Calculated properties

Zr₅TaC₄ [P3m1], at a pressure of 3 GPa by r2SCAN -> average volume per atom 15.1 Å^3/atom
Ti₃HfCN₃ [R3m], (0001) in-plane biaxial strain of +1% by PET-OMat-S (machine-learned potential) -> average volume per atom 10.5 Å^3/atom
rock-salt SrTe [Fm-3m] by PBEsol -> average volume per atom 36.0 Å^3/atom
Sr₂HfTaO₆ [P4/mcc] by PBE -> average DOS within approximately ±0.4 eV of the Fermi level 0.229 states/eV per atom
SrAl₂HfO₆ [Imm2] by LAK -> computed band gap 4.76 eV
NaCl-type HfC, uniaxially strained by -3% along [001] by PBE (remark: without LO-TO splitting) -> ω_max(Γ) 531 1/cm
alpha-cristobalite SiO₂ by r2SCAN -> average volume per atom 14.3 Å^3/atom [lab value: volume 14.36 Å³/atom (301 K, diffraction)]
MgCd₅S₃Se₃ [P3m1] by WC -> computed lowest direct bandgap 0.662 eV
Eu2HgAl [Fm-3m] by PET-OMat-S (machine-learned potential) -> lowest zone-center optical phonon frequency (negative if imaginary) 62.31 1/cm
SnSi₇C₈ [P3m1], (0001) in-plane biaxial strain of -2.4% by PBEsol -> average volume per atom 10.5 Å^3/atom
KI [Pm-3m] by PBEsol -> static dielectric constant ε_0 9.3 [lab value: KI (NaCl structure, Fm-3m): static permittivity 4.94]
Cs₂LiInCl₆ [P4/mmm], uniaxially strained by +2.4% along [110] by HSE06@PBE -> computed lowest direct bandgap 2.446 eV
4H-ZnS [P6₃mc], (0001) in-plane biaxial strain of +0.8% by PBEsol -> a-axis lattice constant 3.817 Å, cell parameter along the c axis 12.33 Å, mass per unit volume 4.160 g/cm3, average nearest-neighbor distance 2.325 Å, minimum first-shell coordination distance d_min of S 2.322 Å, maximum first-shell bond length around sulfur 2.331 Å [lab value: unstrained ZnS (4H, P63mc): a = 3.82, c = 12.48 Å; unstrained ZnS (phase not stated): density 4 g/cm³ (pigment)]
Na2MgZnAs2 [P-4m2], +2% biaxial strain in the (001) plane, other dimensions held by PET-MAD-S 1.6 (machine-learned potential) -> E_strain 5.251 meV per atom, half-trace of the in-plane stress tensor (compression negative) 1.880 GPa
CaGa₅ [F-43m] by PET-MAD-S 1.6 (machine-learned potential) -> formation enthalpy -0.15 eV atom⁻¹
Pt3Zn3Ga2 [Pmm2] by PET-OMAD-S (machine-learned potential) -> formation enthalpy -0.38 eV atom⁻¹
WSiC₂ [P3m1], under biaxial strain of -3% in the (0001) plane, other dimensions fixed by PBE -> computed band gap 0.00 eV
Si₃Sb₄ [I-43d] by PBE -> G_VRH 6.58 GPa, isotropic Young's modulus in the Voigt–Reuss–Hill (VRH) scheme 18.07 GPa, elastic stiffness constant C11 28.06 GPa, elastic stiffness constant C12 21.51 GPa, elastic stiffness constant C44 10.47 GPa
CsHgBr₃ [Pm-3m] by PBEsol -> average volume per atom 34.2 Å^3/atom [lab value: volume 38.42 Å³/atom (diffraction)]
IrCoCu₄Al₆ [P2/m] by PBEsol -> minimum first-shell coordination distance d_min of Cu 2.336 Å, maximum first-shell bond length around copper 2.441 Å
cubic HfO2 [Fm-3m] by PBEsol -> formation enthalpy -3.62 eV atom⁻¹ [lab value: HfO2 (monoclinic, P21/c): formation enthalpy -3.953 eV/atom]
CoRhPt₂Cu₂ [Pmm2] by PET-OMat-S (machine-learned potential) -> formation enthalpy -0.02 eV atom⁻¹
Pb₃SnTe₄ [P4/mmm] by SevenNet-0 (machine-learned potential) -> G_VRH 21.44 GPa, isotropic Young's modulus in the Voigt–Reuss–Hill (VRH) scheme 54.21 GPa, elastic stiffness constant C11 65.35 GPa, elastic stiffness constant C12 41.24 GPa, elastic stiffness constant C13 7.92 GPa, elastic stiffness constant C33 100.1 GPa
HfZr3O8 [P-42m], -3% biaxial strain in the (110) plane by PBEsol -> out-of-plane strain normal to (110) 3.643 %